Calculated properties

magnesium zinc telluride (MgZn2Te3) [P-4m2, #115], neutral missing Zn atom (site 1 of 2), 24-atom cell, from the pure elements / PBEsol / formation energy E_f: 2.48 eV
AlGa2NAs2 [I-4m2, #119], (1 0 0) surface plane, 3.7 Å film / LDA / ionisation energy: 4.95 eV
fluorite-type CoSi2, (1 1 1) surface plane, 15.4 Å film / PET-OMat-S (machine-learned potential) / surface energy: 1.28 J m-2
niobium oxide (Nb2O5) [Pmmn, #59] / MACE-MPA-0 (machine-learned potential) / formation energy: -2.74 eV/atom; vs measured: Nb2O5 (phase not stated): formation enthalpy -1901.6 kJ/mol (298 K)
Ba3AlAs3 [Cmce] / PBEsol+D3 / calculated widest band gap in the vicinity of the Fermi level: 0.804 eV / calculated E_LUMO − E_HOMO: 0.804 eV
ordered Cd0.5Hg0.5S [Pca21, #29], (1 0 0) surface plane, 10.8 Å film / LDA / ionisation energy: 6.06 eV
yttrium aluminum oxide (YAlO3) [R-3c, #167] / PBEsol / formation energy: -3.38 eV/atom; vs measured: YAlO3 (perovskite, Pnma): formation enthalpy -1813.4 kJ/mol, or -3.7589 eV/atom (298 K)
WMo2S6 [Cm], sheet, 1 layer / HSE06@PBE / calculated VBM–CBM gap: 2.41 eV
BiSc2O4Br [P4/mmm, #123], (1 0 1) surface plane, 7.2 Å film / r2SCAN (remark: doubtful: it includes the strain energy of another functional's geometry) / surface energy: 0.52 J m-2
Heusler SnCo2V / PBE / largest local magnetic moment (spin contribution): 1.114 μ_B
Ag, (0001) film, about 7 Å thick / LDA / calculated VBM–CBM gap: 0.00 eV
V2CoNiSi2 [P-4m2], neutral Co interstitial, 24-atom cell / LDA / largest local magnetic moment (spin contribution): 0.702 μ_B
ordered Sn0.5Si0.5O2, thin film exposing the (010) face, about 10 Å thick ({110} on the underlying tetragonal axes) / PBE / calculated VBM–CBM gap: 1.25 eV
V2CN [P4/mmm, #123], (1 1 0) surface plane, 4.1 Å film / r2SCAN (remark: doubtful: it includes the strain energy of another functional's geometry) / surface energy: 1.40 J m-2
Ba3HfPb2O9 [P4/mmm], neutral O vacancy (site 4 of 4), 30-atom cell / r2SCAN / mean outward relaxation of the nearest neighbours around the defect: 0.151 Å / largest host-atom relaxation distance: 0.583 Å
zinc-blende GeC / LDA / atomic volume: 11.6 Å3/atom
Ti2Zr3N5 [Immm] / PBEsol / average DOS within approximately ±0.4 eV of the Fermi level: 0.366 states/eV per atom
lithium carbide (LiC) [Immm, #71], (1 0 0) surface plane, 10.9 Å film / LAK (remark: doubtful: it includes the strain energy of another functional's geometry) / surface energy: 0.58 J m-2
BN [P-6m2, #187], two-dimensional structure, 1 layer / LDA / E_vac − E_CBM: 1.61 eV; vs measured: BN (cubic, F-43m): electron affinity -0.3 eV
gold gallium antimonide (Au3Ga3Sb2) [Pmm2, #25] / PET-OMAD-S (machine-learned potential) / atomic volume: 22.1 Å3/atom
titanium vanadium aluminum carbide (TiV3Al2C2) [P3m1, #156] / r2SCAN / lattice parameter a: 2.920 Å / unit-cell parameter c: 13.30 Å
Cd7S5Se2 [R3m, #160], neutral missing Cd atom (site 4 of 7), 42-atom cell / PBE (remark: doubtful: the moment doesn't fit the electron count, so bands are partly filled on this k-mesh) / cell spin magnetic moment: 1.538 μ_B / largest local magnetic moment (spin contribution): 0.167 μ_B
Cu-Al compound Cu3Al5 [Pmm2, #25] / PBEsol+D3(BJ) / average DOS within approximately ±0.4 eV of the Fermi level: 0.321 states/eV per atom
tungsten molybdenum silicide (W2MoSi6) [Fmmm, #69], (1 0 0) surface plane, 4.6 Å film / PBE / surface energy: 2.20 J m-2
ordered Ta0.75Nb0.25 [Fm-3m, #225], substitutional W on the Ta site (next to 4 Nb and 4 Ta), 1 in 24 / WC / average DOS within approximately ±0.4 eV of the Fermi level: 1.284 states/eV per atom
ordered Na0.5Li1.5S [Fd-3m, #227] / r2SCAN / lattice parameter a: 11.72 Å
Ge2SSe [P21/m], sheet, 1 layer / rev-vdW-DF2 / ionisation energy: 4.80 eV; vs measured: Ge2SSe (alloy, Pnma): ionisation energy 5.6 eV (XPS)
sodium lanthanum oxide (NaLaO2) [I41/amd, #141], (1 1 0) surface plane, 8.5 Å film / CHGNet 0.3.0 (machine-learned potential) / surface energy: 0.93 J m-2
Fe2O3 [R-3c], (0001) surface, 4.4 Å film / PBE (remark: doubtful) / average DOS within approximately ±0.2 eV of the Fermi level: 0.752 states/eV per atom / spin polarisation of the electronic states near the Fermi level: 31.39 % / largest local magnetic moment (spin contribution): 2.524 μ_B
Ca4Al6O13 [I-43m], neutral O vacancy (4-fold site), 46-atom cell, from the pure elements / MACE-MPA-0 (machine-learned potential) / formation energy E_f: 6.73 eV
GeO [P4/nmm, #129], neutral missing Ge atom, 32-atom cell, Ge-rich / r2SCAN (remark: doubtful: it includes the strain energy of another functional's geometry) / formation energy E_f: 1.10 eV
SnGe5Se6 [Pm, #6], neutral Se self-interstitial, 24-atom cell / PBEsol / largest host-atom relaxation distance: 1.010 Å